{"compound": "Zr₂TiC₃", "space_group": "No. 71", "method": "DFT-r2SCAN", "computed VBM–CBM gap [eV]": 0.00}
{"compound": "Cs₂ThBr₅I", "space_group": "No. 107", "method": "DFT-HSE06", "computed VBM–CBM gap [eV]": 4.75}
{"compound": "LuRhF₆", "space_group": "No. 148", "method": "r2SCAN0", "computed VBM–CBM gap [eV]": 5.85}
{"compound": "wurtzite GaP", "space_group": "P63mc", "method": "evGW0@PBEsol", "computed VBM–CBM gap [eV]": 2.26, "lab value": "GaP (P63mc): band gap 2.19 eV (nanostructure, film, 10 K, photoluminescence excitation)"}
{"compound": "ScCu₄Cd", "space_group": "No. 216", "system": "under biaxial strain of -2.4% in the (110) plane", "method": "DFT-HSE06", "computed VBM–CBM gap [eV]": 0.00}
{"compound": "Zn₄SnTe₅", "space_group": "No. 166", "method": "DFT (LDA)", "computed VBM–CBM gap [eV]": 0.00}
{"compound": "SnSi5C6", "space_group": "P3m1", "system": "-0.8% biaxial strain in the (0001) plane", "method": "AM05", "computed VBM–CBM gap [eV]": 0.57}
{"compound": "TaRuGe", "space_group": "P-6m2", "method": "HSE12s", "computed VBM–CBM gap [eV]": 0.00}
{"compound": "MgYNO", "space_group": "Pmc21", "method": "DD-RSH-CAM", "computed VBM–CBM gap [eV]": 3.21}
{"compound": "HgMn₄S₂Te₃", "space_group": "No. 160", "method": "DFT-HSE06", "remark": "not the ground state", "computed VBM–CBM gap [eV]": 0.78}
{"compound": "Ga₃NAs₂", "space_group": "No. 119", "system": "under biaxial strain of +0.5% in the (001) plane", "method": "DFT-HSE06", "computed VBM–CBM gap [eV]": 0.30}
{"compound": "Sc₃Pd₂Zn", "space_group": "No. 123", "method": "r2SCAN+rVV10", "computed VBM–CBM gap [eV]": 0.00}